Calculated properties

Hf2ZnIn (space group P4/mmm) was studied in PBEsol, where its density of states within about 0.2 eV of the Fermi energy equals 0.770 states/eV per atom, its average v_F equals 3.502 10⁵ m/s, its Voigt–Reuss–Hill shear modulus equals 52.17 GPa, its Young's modulus (Voigt–Reuss–Hill average) equals 135.7 GPa, its C11 equals 167.8 GPa and its C12 equals 86.21 GPa.

In experiments on unstrained CdCN2 (R-3m), the volume is 13.10 Å³/atom (diffraction). CdCN2 (space group R-3m) (+1.5% biaxial strain in the (11-20) plane) was studied in r2SCAN, where its average volume per atom equals 13.5 Å³/atom.

Sr2ZnO2Br2 (space group C2/m) (-0.5% biaxial strain in the (100) plane) was studied in MACE-MPA-0 (machine-learned potential), where its strain energy equals 0.232 meV per atom and its average in-plane stress (σ_xx + σ_yy)/2 (tensile > 0) equals -0.335 GPa.

Within PET-MAD-S 1.6 (machine-learned potential), TiVAl2 (space group I4/mmm) is found to have a Voigt–Reuss–Hill shear modulus of 58.20 GPa, a Young's modulus (Voigt–Reuss–Hill average) of 150.5 GPa, a C11 of 146.6 GPa, a C12 of 125.9 GPa, a C13 of 81.22 GPa and a C33 of 224.9 GPa.